TaCoAl₅ (P4/mmm, no. 123), lattice parameters set to HfCoAl₅ values by PBEsol+DMFT => calculated band gap E_g 0.0 eV
CrCu₃ (Pmmn, no. 59), lattice parameters set to CrRh₃ values by DFT-LDA => calculated band gap E_g 0.0 eV
ordered Mg₀.₅Cd₀.₂₅Hg₀.₂₅Te (I-4, no. 82), biaxially strained by +3% in the (001) plane, cell otherwise fixed by GGA-PBEsol => calculated band gap E_g 0.9 eV
ordered Hg₀.₃₇₅Zn₀.₆₂₅S₀.₇₅Te₀.₂₅ (P3m1, no. 156), +0.5% [0001] uniaxial strain by HSE => calculated band gap E_g 0.6 eV
ordered PbSe₀.₅S₀.₅ (P4/mmm, no. 123), sheared by +1.5% between the [001] and [110] axes by CAM-B3LYP => calculated band gap E_g 3.1 eV [measured: unstrained PbSe0.5S0.5 (alloy, Fm-3m): band gap 0.33 eV (300 K)]
Hf₂TiSe₆ (C2/m, no. 12), +1% [010] uniaxial strain by r2SCAN+D3(BJ) => calculated band gap E_g 0.3 eV
Bi₂Se₃ (P31c, no. 159), -1% equibiaxial strain in (10-10) by r²SCAN => calculated band gap E_g 0.9 eV [measured: unstrained Bi2Se3 (tetradymite, R-3m): band gap 0.27 eV (298 K)]
Rb₂LiMnH₆ (P-3m1, no. 164) by CAM-B3LYP => calculated band gap E_g 6.4 eV
wurtzite-stannite Cu₂CdSiS₄, +1.5% equibiaxial strain in (010) by revTPSS => calculated band gap E_g 1.0 eV [measured: unstrained Cu2CdSiS4 (wurtz-stannite, Pmn21): band gap 2.45 eV (300 K, indirect)]
Mg₄ZnCdO₆ (C2, no. 5), -1% [010] uniaxial strain by HSE12 => calculated band gap E_g 4.2 eV
ordered ZnSe₀.₂Te₀.₈ (I-4, no. 82), lattice parameters set to Zn₅STe₄ values by DFT-LDA => calculated band gap E_g 1.4 eV
AlAu3O6 (C2/m) by r²SCAN => calculated band gap E_g 1.1 eV